{"compound": "In3N2", "space_group": "R-3m", "method": "DFT (LDA)", "density of states within about 0.2 eV of the Fermi level [states/eV per atom]": 0.135}
{"compound": "TiRu2CN2", "space_group": "P-3m1", "method": "r2SCAN+SOC", "energy of formation [eV per atom]": -0.2}
{"compound": "Mg3Zn4Te7", "space_group": "R3m", "method": "DFT-r2SCAN", "calculated smallest direct gap [eV]": 1.873}
{"compound": "MgAg2GeS4", "space_group": "I-42m", "method": "DFT-r2SCAN", "volume [Å³ per atom]": 22}
{"compound": "Na2LiInI4", "space_group": "I4/mmm", "method": "WC", "elastic constant C13 [GPa]": 6.93, "elastic constant C33 [GPa]": 44.30, "elastic constant C44 [GPa]": 5.35, "Poisson's ratio (Hill average)": 0.298, "longitudinal speed of sound in a polycrystal [km/s]": 2.695, "transverse speed of sound in a polycrystal [km/s]": 1.446}
{"compound": "H4SnNCl3", "space_group": "R3", "method": "DFT-HSE06", "calculated band gap [eV]": 3.5}
{"compound": "Lu2ScInO", "space_group": "P4/mmm", "method": "MACE-MPA-0 (machine-learned potential)", "volume [Å³ per atom]": 20}
{"compound": "CdIn2SiO6", "space_group": "R3", "method": "WC", "calculated smallest direct gap [eV]": 1.423}
{"compound": "silver(I) fluoride", "space_group": "P6_3/mmc", "system": "under biaxial strain of +2.4% in the (0001) plane", "method": "DFT-PBEsol", "volume [Å³ per atom]": 14, "measured": "unstrained AgF (Fm-3m): volume 14.89 Å³/atom (diffraction)"}
{"compound": "Ca4SSe3", "space_group": "P4/mmm", "method": "PET-OMAD-S (machine-learned potential)", "shear modulus (Hill average) [GPa]": 34.27, "Young's modulus (Hill average) [GPa]": 84.19, "elastic constant C11 [GPa]": 95.05, "elastic constant C12 [GPa]": 41.40, "elastic constant C13 [GPa]": 18.51, "elastic constant C33 [GPa]": 118.1}
{"compound": "hexagonal lanthana", "space_group": "P-3m1", "system": "under uniaxial strain of +1.5% in the [11-20] direction", "method": "DFT-r2SCAN", "energy relative to the unstrained cell [meV/atom]": 1.001, "uniaxial stress, positive in tension [GPa]": 1.299}
{"compound": "CuNiO2", "space_group": "C2/m", "system": "-0.5% biaxial strain in the (001) plane", "method": "N12", "volume [Å³ per atom]": 9}
{"compound": "ordered LaIn0.5Ga0.5", "space_group": "P4/mmm", "method": "DFT-r2SCAN", "density of states within about 0.2 eV of the Fermi level [states/eV per atom]": 0.520, "mean Fermi velocity [10⁵ m/s]": 3.826}
{"compound": "La2InCuSi2", "space_group": "P-6m2", "system": "on the lattice of La2AgCuSi2", "method": "HSEsol+SOC", "calculated band gap [eV]": 0.0}
{"compound": "ordered Ge0.625Si0.375", "space_group": "Cm", "system": "under biaxial strain of +1% in the (010) plane", "method": "PET-OMat-S (machine-learned potential)", "energy relative to the unstrained cell [meV/atom]": 2.197, "mean in-plane stress, positive in tension [GPa]": 1.563}
{"compound": "NaLa2TaS2O4", "space_group": "P1", "method": "DFT-r2SCAN", "energy of formation [eV per atom]": -2.8}
{"compound": "ordered Hg0.5Zn0.5S0.25Se0.75", "space_group": "R3m", "method": "r2SCAN+D3(BJ)+SOC", "remark": "doubtful: the gap is so narrow that the bands may be crossed or inverted", "calculated smallest direct gap [eV]": 0.030}
{"compound": "ordered Hf0.5Ti0.5Ge", "space_group": "R-3m", "method": "DFT-r2SCAN", "volume [Å³ per atom]": 19}
{"compound": "YSCl", "space_group": "Pmmn", "method": "DFT (LDA)", "volume [Å³ per atom]": 24}
{"compound": "BeCd4SSe4", "space_group": "R3m", "method": "PET-OMat-S (machine-learned potential)", "remark": "without LO-TO splitting", "top optical phonon [cm⁻¹]": 512}
{"compound": "Ag2CdGeSe3Te", "space_group": "Cm", "system": "under biaxial strain of +0.8% in the (010) plane", "method": "DFT-HSE06", "calculated band gap [eV]": 0.7}
{"compound": "WTiMo2Te8", "space_group": "Pmm2", "method": "r2SCAN+rVV10", "lattice constant a [Å]": 3.574, "lattice constant b [Å]": 14.04, "lattice constant c [Å]": 6.233, "density [g/cm³]": 7.671, "mean distance to the nearest neighbour [Å]": 2.729}
{"compound": "SrCa2S3", "space_group": "P-3m1", "method": "mBJ", "calculated smallest direct gap [eV]": 4.081}
{"compound": "AlB5P5As", "space_group": "Pm", "system": "under uniaxial strain of +2% in the [010] direction", "method": "rMS-RPBEl", "volume [Å³ per atom]": 14}